Computed values

## InGaN2 (I-42d), -0.5% biaxial strain in the (001) plane
DFT-HSE06 results
calculated E_g: 1.55 eV
observed: In0.5Ga0.5N (alloy, wurtzite, P63mc): band gap = 1.75 eV (film, 295 K, optical absorption)

## tetragonal ScZr₃Al₂ (P-4m2, #115)
HSE03 results
calculated E_g: 0.00 eV

## La2S2Te (Immm)
DFT-HSE06 results
calculated E_g: 2.75 eV

## Pb5SSe3Te (R3m)
HSE12 results
calculated E_g: 0.87 eV

## hexagonal Ca₃As₂P (P-62m, #189)
DFT-HSE06 results
calculated E_g: 0.50 eV

## Ta2TiN3 (P63/mmc)
DFT-HSE06 results
calculated E_g: 0.00 eV

## tetragonal LaNbSe₄ (I4₁/a, #88)
r2SCAN+D3(BJ) results
calculated E_g: 1.07 eV

## rutile GeO₂
revM11 results
calculated E_g: 9.68 eV
observed: band gap = 4.68 eV (rutile)